DFT (LDA) gives ordered Na0.2Li0.8 [R-3m, No. 166] a volume of 21.8 Å³/atom. vdW-DF3-opt2 predicts that Ac2BiI2 [R-3m, No. 166] has a volume of 42.8 Å³/atom. r2SCAN+rVV10 predicts that AcSBr [Pnma] has a volume of 28.5 Å³/atom. DFT-r2SCAN gives NiCu3Al7 [R3m, No. 160] a volume of 14.9 Å³/atom. DFT-PBEsol gives Mg3(BO3)2 [Pnnm] a volume of 9.3 Å³/atom. Experimentally, it has a volume of 9.29 Å³/atom (diffraction). DFT-r2SCAN gives PdAsTe [P213, No. 198] a volume of 21.5 Å³/atom. DFT-r2SCAN predicts that Sr4CdRe2O12 [P-1, No. 2] has a volume of 14.3 Å³/atom. r2SCAN+rVV10 predicts that Be3Ga7AlI16 [P1, No. 1] has a volume of 35.4 Å³/atom. DFT-r2SCAN predicts that ilmenite-type NaNbO3 has a volume of 12.8 Å³/atom. In the lab, it shows a volume of 12.83 Å³/atom (diffraction). r2SCAN+rVV10 predicts that CeAuSb [P63/mmc, No. 194] has a volume of 25.8 Å³/atom. DFT-r2SCAN predicts that Ba3PbNd8Pd4O20 [Pc, No. 7] has a volume of 15.1 Å³/atom. DFT-r2SCAN gives Cs3Rb4GdO5 [P1] a volume of 26.4 Å³/atom. r2SCAN+rVV10 gives K2PdH4 [I4/mmm, No. 139] a volume of 18.0 Å³/atom. r2SCAN+rVV10 gives RbI7 [P21/c, No. 14] a volume of 46.1 Å³/atom. DFT-r2SCAN predicts that PaAuHg2 [Fm-3m, No. 225] has a volume of 22.4 Å³/atom. DFT-r2SCAN gives RbNbCl6 [C2/c, No. 15] a volume of 28.3 Å³/atom. DFT-PBE gives GdTaIr6 [Fm-3m, No. 225] a volume of 15.9 Å³/atom. DFT-r2SCAN gives Sr3O(CO4) [Pnma, No. 62] a volume of 13.5 Å³/atom. DFT-r2SCAN gives alpha-quartz-type GaAsO4 [P3121] a volume of 13.8 Å³/atom. When it is measured, the volume is 13.63 Å³/atom (293 K, diffraction). r2SCAN+rVV10 predicts that CsPd3Tl2 [P-3m1, No. 164] has a volume of 26.4 Å³/atom. DFT-r2SCAN predicts that Na3VO4 [P-421c, No. 114] has a volume of 12.8 Å³/atom. DFT-r2SCAN gives SrNb2O3(PO4)2 [R-3c, No. 167] a volume of 13.1 Å³/atom. DFT-r2SCAN predicts that CsBiCo2O6 [R-3] has a volume of 16.6 Å³/atom. DFT-r2SCAN gives ordered Sr0.5Ca0.5O [R-3m, No. 166] a volume of 15.4 Å³/atom. r2SCAN+rVV10 gives La2SnSb3 [P-4m2] a volume of 30.3 Å³/atom. r2SCAN+rVV10 gives Mg2PdAg [P4/mmm, No. 123] a volume of 16.7 Å³/atom. r2SCAN+rVV10 predicts that MgAl2Te4 [I-4, No. 82] has a volume of 32.2 Å³/atom. DFT-r2SCAN gives Cs2ZnO2 [C2/m, No. 12] a volume of 25.6 Å³/atom. r2SCAN+rVV10 gives BaInGeH [P3m1] a volume of 24.2 Å³/atom. DFT-r2SCAN gives Zr4Nb3C3N5 [Cm, No. 8] a volume of 12.4 Å³/atom. DFT-r2SCAN gives ilmenite-type MgSnO3 [R-3] a volume of 11.3 Å³/atom. DFT-r2SCAN gives CaZnSi3O8 [P-1, No. 2] a volume of 13.0 Å³/atom. When it is measured, the volume is 12.99 Å³/atom (293 K, diffraction).